{"formula": "LaY₂O₃Br₃", "sg": "C2/m", "xc": "r2SCAN", "volume per atom [Å³ per atom]": 22.8}
{"formula": "fourfold F beside Ge and Sr in ZrO2 at Δμ(O) = −1 eV", "xc": "VASP (HSE06 single points, Freysoldt)", "remark": "Fermi level 2 eV below the conduction edge", "energy of formation [eV]": 0.938}
{"formula": "δ-YH2", "sg": "Fm-3m", "case": "(111) surface", "xc": "r2SCAN+rVV10", "surface formation energy [J/m²]": 0.98}
{"formula": "Sr2NiWO6", "sg": "I4/m", "xc": "r2SCAN+U", "ΔE_f [eV atom⁻¹]": -2.63}
{"formula": "bismuth thorium nitride BiTh₂N₂", "sg": "I4/mmm", "xc": "PBE", "mass per unit volume [g/cc]": 9.89, "signed distance to the hull of all other phases (positive above) [meV atom⁻¹]": -228, "cohesive energy E_c [eV atom⁻¹]": 6.63, "D(E_F) [per eV per atom]": 0.16, "observed": "density 10.3 g/cm³ ((Na0.25Bi0.75)2O2Cl type, X-ray density)"}
{"formula": "calcium cobalt silicide CaCo₂Si₂", "sg": "I4/mmm", "case": "(001) slab", "xc": "RPBE", "RPBE energy barrier for dissociative chemisorption of NH₃(g) [eV]": 0.28, "ΔE‡(NH₃* dissociation, RPBE) [eV]": 0.90, "transition-state energy E_TS for dissociative adsorption of NH₃ with the RPBE functional [eV]": 0.28, "adsorption energy of intact NH₃ (RPBE) [eV]": -0.62, "final-state energy E_FS for NH₃ dissociation (adjacent fragments, RPBE) [eV]": 0.00}
{"formula": "cadmium-doped InSe containing 10 mol% GaSe, with a dopant concentration of 10^17.6 cm⁻³, after growth in 10^0 bar of hydrogen at 650 °C and anion share 0.9", "xc": "Our DFT code (r2SCAN)", "remark": "in holes, at the solubility limit", "log10 doping limit (cm⁻³)": 17.59}
{"formula": "WS2: monolayer WS2 with 3 W removed, structure 7bc212", "xc": "Our DFT code (PBEsol)", "total energy change from the initial state [eV]": -1.25}
{"formula": "ScB6S4", "sg": "R-3", "xc": "r2SCAN", "net magnetic moment μ [μB per atom]": 0.00}
{"formula": "magnesium nickel phosphide MgNiP", "sg": "Pnma", "xc": "r2SCAN", "net magnetic moment μ [μB per atom]": 0.00}
{"formula": "rubidium cadmium arsenide RbCdAs", "sg": "P6₃/mmc", "xc": "HSE06", "calculated VBM–CBM gap [eV]": 0.41}
{"formula": "rutile tin(IV) oxide", "sg": "P4₂/mnm", "xc": "PET-MAD corrected by r2SCAN, by classical dynamics", "remark": "an upper limit", "base-10 logarithm of the oxygen tracer diffusivity D* (or its upper bound) at 1200 K and 2% vacancies on the O sublattice, by MD using a DFT-corrected machine-learning potential [cm²/s]": -8.22, "base-10 logarithm of the partial ionic conductivity of oxygen at 1200 K with 2% of O sites unoccupied (value or upper bound) [log₁₀ of S/cm]": -2.56}
{"formula": "intermetallic Sc₂TcCo", "sg": "Fm-3m", "xc": "r2SCAN", "mass per unit volume [g/cc]": 6.26, "signed distance to the hull of all other phases (positive above) [meV atom⁻¹]": 136, "cohesive energy E_c [eV atom⁻¹]": 4.90, "D(E_F) [per eV per atom]": 0.60}
{"formula": "BaSi₂P₂ON₆", "sg": "Pmn2₁", "xc": "r2SCAN", "cohesive energy E_c [eV atom⁻¹]": 5.49}
{"formula": "Nb₂(TeO₆)(SeO₃)₂", "sg": "P-1", "case": "no spin", "xc": "HSE06+D3", "calculated minimum direct energy gap [eV]": 4.33, "mass per unit volume [g/cc]": 4.69}
{"formula": "CHI₂(CN)", "xc": "VASP (vdW-DF2)", "lattice energy (U) [kJ/mol]": 83.5, "mole volume [cm³/mol]": 90.2}
{"formula": "ε-copper(I) antimonide", "xc": "r2SCAN", "mass per unit volume [g/cc]": 8.90, "signed distance to the hull of all other phases (positive above) [meV atom⁻¹]": 101, "cohesive energy E_c [eV atom⁻¹]": 3.46, "D(E_F) [per eV per atom]": 0.25}
{"formula": "LaRhSi", "sg": "P213", "case": "(100) surface", "xc": "r2SCAN", "work function φ [eV]": 3.24}
{"formula": "lanthanum gadolinium oxide La₃GdO₆", "sg": "P3m1", "xc": "r2SCAN", "mass per unit volume [g/cc]": 7.01, "signed distance to the hull of all other phases (positive above) [meV atom⁻¹]": 21, "cohesive energy E_c [eV atom⁻¹]": 6.96}
{"formula": "magnesium zinc oxide MgZnO₂", "sg": "Pmmn", "xc": "r2SCAN", "ΔE_f [eV atom⁻¹]": -2.25}
{"formula": "TiSi₂N₄", "sg": "P-3m1", "case": "(0001) slab", "xc": "r2SCAN+rVV10", "surface formation energy [J/m²]": 0.22}
{"formula": "cubic BaFeO3", "sg": "Pm-3m", "xc": "r2SCAN+U", "ΔE_f [eV atom⁻¹]": -2.16}
{"formula": "Cd(IO3)2", "sg": "Cmc21", "xc": "r2SCAN+rVV10", "calculated minimum direct energy gap [eV]": 3.32}
{"formula": "ZrSnS3", "sg": "Pnma", "xc": "HSE06", "calculated VBM–CBM gap [eV]": 1.52, "observed": "band gap 1.16 eV (powder, optical measurement)"}
{"formula": "actinium gallium silicide AcGaSi", "sg": "Cmcm", "xc": "r2SCAN", "mass per unit volume [g/cc]": 7.34, "signed distance to the hull of all other phases (positive above) [meV atom⁻¹]": 15, "cohesive energy E_c [eV atom⁻¹]": 4.38, "D(E_F) [per eV per atom]": 0.29}
{"formula": "Sc₄NbC₂N₃", "sg": "I4mm", "xc": "the learned potential PET-MAD, at its own relaxed structure and not DFT's", "mean atomic volume of the MLFF-optimized structure [Å³ per atom]": 11.50, "MLFF-predicted E_form after MLFF relaxation [eV atom⁻¹]": -1.559, "MLIP energy above competing phases (MLIP-relaxed structures) [meV atom⁻¹]": 51}
{"formula": "Cu2Sb-type MnAlGe", "sg": "P4/nmm", "xc": "r2SCAN", "mass per unit volume [g/cc]": 5.76, "signed distance to the hull of all other phases (positive above) [meV atom⁻¹]": 20, "cohesive energy E_c [eV atom⁻¹]": 3.76, "D(E_F) [per eV per atom]": 0.31, "observed": "density 5.65 g/cm³ (tetragonal)"}
{"formula": "aluminum-doped 4H-SiC with a doping concentration of 10^20.52 cm⁻³, grown at 2200 °C, an anion share of 1 and a hydrogen pressure of 10^−1 bar", "xc": "HSE06 defect energies in mass action", "remark": "hydrogen from H2 or its compound with the anion, whichever gives it the lower chemical potential", "log10 hole carrier concentration (cm-3)": 19.79, "log10 of the compensating charge concentration in cm⁻³": 18.32, "supersaturation expressed as a chemical potential difference [eV]": 0.229}
{"formula": "Ni₆GeSi₂", "sg": "P-62c", "xc": "r2SCAN", "ΔE_f [eV atom⁻¹]": -0.44}
{"formula": "LiCu", "sg": "Pm-3m", "case": "(211) surface", "xc": "r2SCAN+rVV10", "surface formation energy [J/m²]": 0.01}
{"formula": "GaAlS3", "sg": "P-3m1", "xc": "r2SCAN+D4", "volume per atom [Å³ per atom]": 20.0}
{"formula": "Ba2AcNbO6", "sg": "R-3", "xc": "r2SCAN", "volume per atom [Å³ per atom]": 16.8}